How well do first-principles methods describe (N2H5)(N5) (P21/c)?

Volume: calculated: r2SCAN+rVV10 8.4 Å³/atom | expt.: 8.82 Å³/atom (150 K, diffraction)